Simulation summary

compound, space group, case, method, remark, result, measured
Ti4PdCu, "Cmmm, no. 65", -, MS-PBEl, doubtful: it includes the strain energy of another functional's geometry, formation enthalpy -0.31 eV atom⁻¹, -
ZrGe2, "Cmcm, no. 63", -, DFT (PBEsol), -, volume per atom 17.7 A^3/atom, volume 17.78 Å³/atom (diffraction)
GdLuO3, "P3m1, no. 156", superlattice with a 1 + 1 repeat, MVS, -, magnetic moment 1.40 μB per atom, -
MnFe2Si, "P4/mmm, no. 123", -, DFT (PBEsol), -, formation enthalpy -0.31 eV atom⁻¹, -